compound & symmetry & case & method & remark & result & observed \\
\hline
InHg2Au2Pd11Sb2 & Cmmm & - & DFT-r2SCAN & - & formation energy -0.32 eV per atom & - \\
MgTiO3 & P21/c & neutral O vacancy, O-rich & DFT-r2SCAN & - & formation energy 5.95 eV & - \\
CdCaO2 & P4/mmm & - & DFT-HSE06 & - & theoretical band gap 1.79 eV & Cd0.5Ca0.5O (alloy, Fm-3m): optical gap = 2.83 eV \\
InZn14CuS16 & I-42m & - & r²SCANh & - & formation energy -0.97 eV per atom & - \\
InYAs2 & P3m1 & - & DFT-r2SCAN & - & formation energy -0.87 eV per atom & - \\
Sc6Hf3C6Sb2 & P-31m & - & DFT-r2SCAN & - & bulk modulus 120 GPa & - \\
Ga7AlP8 & F-43m & - & r²SCAN+rVV10 & - & bulk modulus 90 GPa & - \\
Zr26Pd21Cu5Sn26 & R3 & neutral Zr vacancy & DFT-r2SCAN & - & change of the net moment by a vacancy 0.00 μB & - \\
monoclinic Mo2HfO8(110) slab & C2/c & - & DFT-r2SCAN & - & surface energy 0.56 J/m² & - \\
GaPaO4 & I41/a & - & DFT-HSE06 & - & formation energy -3.01 eV per atom & - \\
MnNiSn & Cmcm & - & DFT-r2SCAN & - & density 8.36 g/cm³; energy above competing phases 24 meV/atom; cohesive energy 3.87 eV/atom; states at Fermi level 0.27 per eV per atom & - \\
Mn2BaAsN(112) slab & Cmcm & - & DFT-r2SCAN & on (112), with the saddle 0.08 eV below the gas & barrier to splitting gaseous NH3 in r2SCAN 0.00 eV & - \\
HgF2 & P-3m1 & - & r²SCAN+D4 & - & formation energy -1.54 eV per atom & HgF2 (fluorite (C1), Fm-3m): formation enthalpy = -422.6 kJ/mol (298.15 K) \\
InZnAgSe3(51-2) slab & Cm & - & r²SCAN+rVV10 & - & surface energy 0.49 J/m² & - \\
Hf2PbO5 & P-1 & - & DFT-r2SCAN & - & formation energy -3.06 eV per atom & - \\
Sr2MnTiO6 & P4/mmm & - & DFT-HSE06 & - & theoretical least direct gap 2.37 eV & - \\